Calculated properties

| Crystal | Symmetry | Case | Theory | Result | experiment |
|---|---|---|---|---|---|
| Al2B4N5As | #156 | - | PBE+D3(BJ) | lattice constant a 2.591 Å; lattice constant c 21.95 Å; density 3.150 g/cm³; mean distance to the nearest neighbour 1.684 Å | - |
| HgCdMg2Te4 | #8 | +1.5% biaxial strain in the (001) plane, other dimensions held | DFT (PBEsol) | mean distance to the nearest neighbour 2.821 Å; shortest distance from Te to its first shell of neighbours 2.811 Å; longest distance from Te to its first shell of neighbours 2.859 Å | - |
| InCo2ZrSc | #65 | at 5 GPa | DFT (LDA) | lattice constant a 9.597 Å; lattice constant b 9.857 Å; lattice constant c 3.239 Å; density 7.997 g/cm³; mean distance to the nearest neighbour 2.523 Å; longest distance from Co to its first shell of neighbours 2.755 Å | - |
| Co2PI | P-6m2 | - | PET-OMat-S (machine-learned potential) | elastic constant C44 5.86 GPa; Poisson's ratio (Hill average) 0.400 | - |
| 3R-InAgO2 | - | -3.6% biaxial strain in the (10-10) plane, other dimensions held | DFT (LDA) | calculated smallest direct gap 1.398 eV | unstrained InAgO2 (3-layer polytype, R-3m): smallest direct gap 3.0 eV (powder, diffuse reflectance) |
| KLaSn2O6 | P4/mmm | +2.4% biaxial strain in the (001) plane | LAK | calculated band gap 2.32 eV | - |
| orthorhombic perovskite RuSrO3 | - | - | PET-OMat-S (machine-learned potential) | volume 12.4 Å³ per atom | volume 12.08 Å³/atom (diffraction) |
| NaRbH2 | #123 | - | PET-OMAD-S (machine-learned potential) | volume 20.9 Å³ per atom | - |